DFT results

GaAl$_2$NP$_2$ in No. 119
functional: PBE+D3
heat of formation: -0.6 eV atom⁻¹

VMoGe2Si2 in F222
functional: PET-OMat-S (machine-learned potential)
heat of formation: -0.3 eV atom⁻¹

Y$_2$PCl$_3$ in No. 123
functional: PET-MAD-S 1.6 (machine-learned potential)
heat of formation: -2.1 eV atom⁻¹

TiPtNi$_2$Si$_4$ in No. 6
functional: revTPSS
remark: doubtful: it includes the strain energy of another functional's geometry
heat of formation: -0.5 eV atom⁻¹

BaSnO$_2$S in No. 123
functional: PBEsol
heat of formation: -1.7 eV atom⁻¹

MgCdZn2O4 in P1, P1 order with 73% unlike pairs
functional: PBE
heat of formation: -1.6 eV atom⁻¹

Zr$_2$CN in No. 227
functional: LDA
remark: doubtful: it includes the strain energy of another functional's geometry
heat of formation: -1.6 eV atom⁻¹

InGa$_2$Al$_3$P$_6$ in No. 8
functional: PBEsol+D3
remark: doubtful: it includes the strain energy of another functional's geometry
heat of formation: -0.4 eV atom⁻¹

Hg$_3$SeTe$_2$ in No. 164
functional: PBEsol
heat of formation: -0.1 eV atom⁻¹

vulcanite copper(II) telluride in No. 59
functional: LDA
heat of formation: 0.1 eV atom⁻¹
observed: formation enthalpy = -23.6 kJ/mol (powder, 298 K, emf)

TiGeO$_4$ in No. 30
functional: LAK
remark: doubtful: it includes the strain energy of another functional's geometry
heat of formation: -2.6 eV atom⁻¹

K$_2$HgSnBr$_6$ in No. 123
functional: MACE-MPA-0 (machine-learned potential)
heat of formation: -1.2 eV atom⁻¹

CALYO in No. 107
functional: PBE
heat of formation: -3.2 eV atom⁻¹

InAlO$_3$ in No. 161
functional: WC
remark: doubtful: it includes the strain energy of another functional's geometry
heat of formation: -2.3 eV atom⁻¹

KLiTaNbS6 in R3
functional: LDA
remark: doubtful: it includes the strain energy of another functional's geometry
heat of formation: -1.2 eV atom⁻¹

TaSiC$_2$ in No. 25
functional: LDA
remark: doubtful: it includes the strain energy of another functional's geometry
heat of formation: 0.4 eV atom⁻¹